First-principles data

HSE12s run on AgZn2AlS4 (space group I-42m) finished: theoretical width of the largest electronic gap close to EF = 3.257 eV, theoretical E_LUMO − E_HOMO = 3.257 eV
r2SCAN+rVV10 run on FrRbMnF5 (space group Pmmm) finished: max. atomic spin moment ms = 3.405 Bohr magnetons
MACE-MPA-0 (machine-learned potential) run on IrAlO4 (space group P21/c) finished: Voigt–Reuss–Hill shear modulus = 83.30 GPa, VRH Young's modulus = 218.4 GPa, maximum zone-centre vibrational frequency of the computational cell = 662.1 cm⁻¹, Poisson's ratio from the Hill-averaged bulk and shear moduli = 0.311, longitudinal acoustic velocity (polycrystalline average) = 6.271 km/s, polycrystalline shear wave velocity = 3.286 km/s
DFT-PBEsol run on D019 MoIr3, Ag incorporated on the Ir sublattice, site fraction 1/18 finished: near-Fermi-level density of states (DOS, window half-width ≈ 0.4 eV) = 0.661 states/eV per atom
DFT-r2SCAN run on ordered Cd0.75Hg0.25Se (space group Pmn21), Bi incorporated on the Se sublattice (site 1 of 3), site fraction 1/16 finished: ΔE_sub = 2.58 eV
PBE0 run on ilmenite-type zinc metastannate, Be incorporated on the Zn sublattice, site fraction 1/8 finished: theoretical width of the largest electronic gap close to EF = 4.228 eV, theoretical E_LUMO − E_HOMO = 4.228 eV [observed: undoped ZnSnO3 (R-3): band gap 3.7 eV (powder, optical absorption)]
AM05 run on Pd4Ag (space group R-3m) finished: near-Fermi-level density of states (DOS, window half-width ≈ 0.4 eV) = 1.452 states/eV per atom
DFT-HSE06 run on LiVF4 (space group Cmmm), neutral interstitial F, 24-atom simulation cell finished: total spin magnetic moment of the cell = 7 Bohr magnetons, max. atomic spin moment ms = 1.804 Bohr magnetons
SevenNet-l3i5 (machine-learned potential) run on Sr2SnO2S2 (space group C2/m), Se substituting for S, 1 in 8 finished: ΔE_sub = 0.22 eV
DFT-HSE06 run on zinc metavanadate (ZnV2O6) (space group C2), Mg incorporated on the Zn sublattice, site fraction 1/4 (remark: doubtful: this method may have relaxed the cell to another structure than the given one) finished: theoretical width of the largest electronic gap close to EF = 4.052 eV, theoretical E_LUMO − E_HOMO = 4.052 eV [observed: undoped ZnV2O6 (C2/m): band gap 2.09 eV (powder, diffuse reflectance)]
r2SCAN+SOC run on CaMgLaAg(110) surface (space group P4mm), 10.6 Å thin film finished: surface formation energy = 0.76 J/m^2
DFT-PBEsol run on MnAg2Au6Cu2 (space group C2/m) finished: average distance d_avg from Au to the 12 nearest atoms = 2.830 angstrom, average distance d_avg from Ag to the 12 nearest atoms = 2.801 angstrom
TPSSh run on Ta3VN4 (space group P-6m2) (remark: doubtful) finished: theoretical width of the largest electronic gap close to EF = 0.215 eV, theoretical E_LUMO − E_HOMO = 0.215 eV
r2SCAN+D3(BJ) run on In2Ga6Se7S (space group P3m1), neutral Se monovacancy (site 3 of 7), vs. pure elements, 48 atoms/cell finished: defect formation enthalpy ΔHf = 3.31 eV
DFT-r2SCAN run on PuPt2 (space group Fd-3m), neutral Pu vacancy, 24-atom cell, Pt-rich (remark: doubtful: it includes the strain energy of another functional's geometry) finished: defect formation enthalpy ΔHf = -0.64 eV
vdW-DF3-opt1 run on Pd2CuSn4(10-11) surface (space group R-3m), 11.0 Å thin film finished: electron work function = 4.49 eV
DFT-HSE06 run on CdSnGe2O6(001) surface (space group C2/c), 10.5 Å thin film finished: E_vac − E_CBM = 3.53 eV
optB86b-vdW run on TaMoSi(100) surface (space group Pnma), 10.2 Å thin film finished: electron work function = 3.83 eV
DFT-PBEsol run on Tl2Cu2GeTe4(110) surface (space group Fmm2), 16.5 Å thin film finished: E_vac − E_CBM = 4.51 eV
DFT-r2SCAN run on Ti2CoNi2Si4(11-20) surface (space group P3m1), 5.8 Å thin film finished: near-Fermi-level density of states (DOS, window half-width ≈ 0.2 eV) = 0.543 states/eV per atom
DFT-r2SCAN run on RhPdAs, (100) film, about 8 Å thick (on the ordered crystal's own axes), with Cu for the outermost Rh finished: theoretical VBM–CBM gap = 0.00 eV
DFT-r2SCAN run on Ba3NiRu2Ir3Sb4As2 (space group C2) finished: average distance d_avg from As to the 4 nearest atoms = 2.421 angstrom, average distance d_avg from Sb to the 4 nearest atoms = 2.591 angstrom
v2-sregTM run on Ta2WMoS8 (space group P3m1), Cl incorporated on the S sublattice (site 6 of 8), site fraction 1/32 (remark: doubtful: the cells may differ in a second way, such as a distortion that only some of them made, so their differences needn't come from the stated change) finished: near-Fermi-level density of states (DOS, window half-width ≈ 0.4 eV) = 0.365 states/eV per atom
DFT-HSE06 run on CaMg2Rh (space group Cmcm), neutral Mg monovacancy, 32-atom simulation cell finished: near-Fermi-level density of states (DOS, window half-width ≈ 0.4 eV) = 0.393 states/eV per atom
DFT-r2SCAN run on TaNbMoP3 (space group Amm2) finished: cell length a = 3.269 angstrom, b lattice parameter = 3.289 angstrom, lattice parameter c = 17.18 angstrom
DD-RSH-CAM run on Ga2Al3N5 (space group I4/mmm), Zn substituting for Al (site 1 of 2), 1 in 15 finished: theoretical width of the largest electronic gap close to EF = 3.364 eV, theoretical E_LUMO − E_HOMO = 0.000 eV [observed: Al0.6Ga0.4N (alloy, wurtzite, P63mc): band gap 4.72 eV (film, 295 K, optical transmission)]
DFT-r2SCAN run on La2Ir4GaAs3 (space group P-4m2) finished: cell length a = 4.244 angstrom, lattice parameter c = 10.31 angstrom
PBEsol+DMFT run on D03 Fe3Co (space group Fm-3m) finished: theoretical VBM–CBM gap = 0.00 eV
GFN1-xTB (tight binding) run on ZrTiVN4 (space group Cmc21) (remark: doubtful: it relaxed to a cell whose proportions differ from the given one's by over 8%) finished: E_mix (ref. ZrTi2N4 and ZrV2N4, both Cmcm) = -33.64 meV per atom
vdW-DF run on Rh4CuNi3Al4 (space group Amm2) finished: near-Fermi-level density of states (DOS, window half-width ≈ 0.4 eV) = 0.658 states/eV per atom
HISS run on CsLaSTe (space group R3m) finished: theoretical lowest direct bandgap = 3.081 eV
DFT-HSE06 run on HgZn3S3Se(11-20) surface (space group R3m), 7.8 Å thin film finished: E_vac − E_CBM = 3.85 eV